Computed values

compound; symmetry; theory; result; measured
CeOs4P12; Im-3; DFT-PBEsol; net spin moment 0.00 μ_B/atom; -
trigonal CaMgNH; P3m1; DFT-HSE06; calculated band gap 3.52 eV; -
tetragonal BaCu₂S₂; I4/mmm; DFT-PBE; cell volume per atom 19.4 Å3/atom; BaCu2S2 (Pnma): volume 19.51 Å³/atom (diffraction)
rhombohedral LiNiSb; R3̄m; DFT-PBEsol; E_f -0.41 eV atom⁻¹; -
monoclinic Sr₄NiPdCu₂; Pm; r2SCAN with the coupling to phonons; r2SCAN Sommerfeld coefficient 14.33 mJ/(mol K²); -
K4Br3Cl; Pm-3m; r2SCAN+rVV10; cell volume per atom 33.9 Å3/atom; -
Li2ReRu2Ir3; P-6m2; DFT-r2SCAN; "phonon-limited resistivity along the most conductive direction at 300 K 11.58 μΩ·cm; maximum-to-minimum directional resistivity ratio 18.51; r2SCAN electron-phonon resistivity at 77 K in the Ziman approximation 2.52 μΩ·cm; phonon-limited temperature coefficient of resistivity α (r2SCAN, 300 K) 0.365 % per K; Drude relaxation time at 300 K (r2SCAN) 7.2 fs; intraband plasma energy at the r2SCAN level 6.33 eV"; -
half-Heusler ZrCoBi; -; r2SCAN+rVV10; "electron density-of-states effective mass 3.76 m_0; effective electron mass mn* in the direction of lowest mass 1.37 m_0; maximum directional electron effective mass 1.37 m_0; splitting between the lowest and next conduction bands at the conduction band minimum 0.95 eV; density of states effective mass of holes mdh 5.37 m_0; minimum eigenvalue of the hole effective-mass tensor 1.26 m_0"; -
BeWO4; F-43m; DFT-r2SCAN; E_f -2.49 eV atom⁻¹; -
tetragonal Cs₂PtF₄; P4/mmm; r2SCAN+rVV10; "ω_max(Γ) without LO-TO splitting 535 cm⁻¹; wavenumber of the most intense infrared absorption band 501 cm⁻¹; relative contribution of the strongest band to the total infrared intensity 63 %; maximum IR mode intensity 490 km/mol per formula unit; total IR intensity per unit volume 4.71 km/mol per Å³"; -
LiSrBi2Br; Pmmn; r2SCAN+rVV10; net spin moment 0.00 μ_B/atom; -
orthorhombic calcium iodide; Pbcn; r2SCAN+rVV10; "density ρ 4.02 g/cc; E_hull (compound itself excluded from the hull) 34 meV atom⁻¹; E_coh 3.52 eV atom⁻¹"; CaI2 (P-3m1): density 3.96 g/cm³ (288 to 298 K), cohesive energy 3.18 eV per atom (heats of formation)